How well do first-principles methods describe beta-Au7Ga2?

Volume: calculated: r²SCAN 17.16 Å³/atom | expt.: 16.75 Å³/atom (diffraction)